{"compound": "LiBO₂", "space_group": "P2₁/c", "system": "at 4 GPa", "method": "DFT-PBEsol", "mean atomic volume [Å3/atom]": 8, "observed": "LiBO2 (P21/c) at ambient pressure: volume = 9.26 Å³/atom (diffraction)"}
{"compound": "MoN", "space_group": "P6₃mc", "system": "started as wurtzite", "method": "DFT-PBEsol", "ρ_calc [g cm⁻³]": 7.927, "nearest-neighbor distance averaged over all atoms [Å]": 1.965, "lattice parameter along the a axis [Å]": 2.934, "unit-cell edge length c [Å]": 6.178, "shortest distance between molybdenum and a neighbouring atom [Å]": 1.965, "observed": "MoN (phase not stated): density = 9180 kg/m³"}
{"compound": "cubic ScN", "method": "DFT-PBEsol", "electronic density of states near the Fermi level (within about 0.2 eV) [states/eV per atom]": 0.031, "shear modulus (VRH average) [GPa]": 166.4, "VRH Young's modulus [GPa]": 396.4, "elastic stiffness c11 [GPa]": 429.5, "elastic stiffness c12 [GPa]": 106.4, "elastic stiffness c44 [GPa]": 169.7}
{"compound": "gamma-P3N5", "space_group": "Imm2", "system": "-2.4% biaxial strain in the (001) plane", "method": "PBEsol+D3(BJ)", "ΔE vs. the undeformed cell [meV/atom]": 19.53, "avg. in-plane stress (+ = tension) [GPa]": -15.07}